DFT results

At the GGA-PBEsol level, SnAg2Au in I-4m2 shows a volume of 18.3 Å³ per atom.
At the r²SCAN level, BeRbSb in P-6m2 shows a calculated band gap of 0.99 eV.
According to HSE, Al2GaP3 in P63mc has a calculated band gap of 2.28 eV.
At the GFN1-xTB (tight binding) level, SnGeSi in P3m1 (+2% biaxial strain in the (0001) plane, other dimensions held) shows a lowest optical phonon at the zone centre (negative if imaginary) of 34.84 cm⁻¹.
According to GGA-PBEsol, InFe3 in Pm-3m has an elastic Debye temperature of 387.0 K.
At the HSE06+D3(BJ) level, TiZrHfSeS5 in Cm (remark: doubtful: the cell and its end members may not have kept one structure) shows an energy of mixing from HfZrTiS6 and HfZrTiSe6 in the Cm structure of 2.528 meV/atom.
According to r²SCAN, GaInSbP in Cm has a volume of 27.0 Å³ per atom.
According to SG4, W3SiGe5 in C2 (+5.4% shear strain between [001] and [010]) (remark: without LO-TO splitting) has a top optical phonon of 359 cm⁻¹.
According to GGA-PBEsol, SnMg4Te5 in Immm (remark: without LO-TO splitting) has a top optical phonon of 231 cm⁻¹.
According to OFR2, SnCaTe2 in P4/mmm has a volume of 31.4 Å³ per atom.
According to DFT-LDA, tetragonal MoGe2 has a lowest optical phonon at the zone centre (negative if imaginary) of 195.1 cm⁻¹.
At the RPA@r2SCAN level, AlHf2 in P63/mmc shows an energy of formation of -0.26 eV per atom.
At the GGA-PBEsol level, Al2Ga3Sb2As3 in Cm (remark: doubtful) shows a static permittivity of 15.4.
At the GGA-PBEsol level, Bi3Hf2Cu in P-4m2 shows a bulk modulus of 92 GPa.
At the r2SCAN+SOC level, AuV4SiC2 in P-6m2 shows a density of states within about 0.2 eV of the Fermi level of 0.642 states/eV per atom.
At the r²SCAN level, PtPd2Cs2Se4 in Fmmm (+0.75% equibiaxial strain in (010)) shows a lattice constant a of 6.568 Å, a lattice constant b of 11.31 Å, a lattice constant c of 14.51 Å, a density of 6.098 g/cm³, a mean distance to the nearest neighbour of 2.772 Å and a shortest distance from Cs to its first shell of neighbours of 3.824 Å.
At the r²SCAN level, Al6Pt4RhCo in I4/mmm shows a lowest optical phonon at the zone centre (negative if imaginary) of 38.59 cm⁻¹.
According to HSE, SnLaO in P4/nmm has an energy of formation of -2.27 eV per atom.
At the GGA-PBEsol level, Zn10AuPd in C2/m shows a bulk modulus of 115 GPa.
According to r²SCAN, Fe2V in Immm (remark: doubtful; without LO-TO splitting) has a top optical phonon of 302 cm⁻¹.
According to r²SCAN, Al3PO7 in R3m has a volume of 10.1 Å³ per atom.
At the HSE level, IrTiSb in F-43m (lattice fixed to that of TiIrBi) shows a calculated smallest direct gap of 2.340 eV. Measurements on unstrained IrTiSb (F-43m) find a smallest direct gap of 2.4 eV (powder, diffuse reflectance).
According to optB88-vdW, BaCF in C2/m has a mean electron mass of 0.89 electron masses.
At the HSE level, ordered MgSe0.5Te0.5 in R-3m (external pressure of 4 GPa) shows a calculated smallest direct gap of 2.204 eV.
According to optB86b-vdW, AgPdHf2 in Fm-3m (remark: doubtful: it includes the strain energy of another functional's geometry) has an energy of formation of -0.26 eV per atom.
According to r2SCAN+D3(BJ)-ATM, In3AlP3As in Amm2 (+2.4% biaxial strain in the (010) plane) (remark: without LO-TO splitting) has a top optical phonon of 395 cm⁻¹.
At the r2SCAN+D3(BJ) level, ZnN6 in P21/c (+1.5% uniaxial strain along [010], other dimensions held) shows a calculated smallest direct gap of 4.265 eV.
At the GGA-PBEsol level, BaZn2Ni in R3m shows a bulk modulus of 54 GPa.
According to PET-OMat-S (machine-learned potential), SnHgAg2STe3 in Cm (external pressure of 4 GPa) has a lowest optical phonon at the zone centre (negative if imaginary) of 10.33 cm⁻¹.
According to GGA-PBEsol, Mg4KSb3 in R-3m (+1% equibiaxial strain in (0001)) has a lowest optical phonon at the zone centre (negative if imaginary) of 48.56 cm⁻¹.
At the DD-r2SCANH level, CaRbSbI6 in P312 (+0.75% equibiaxial strain in (0001)) shows a calculated smallest direct gap of 4.126 eV.
At the PBEsol+D3 level, BaAgAuSiSe4 in C2 (remark: doubtful: it includes the strain energy of another functional's geometry) shows an energy of mixing from BaAu2SiSe4 and BaAg2SiSe4 in the I222 structure of -2.905 meV/atom.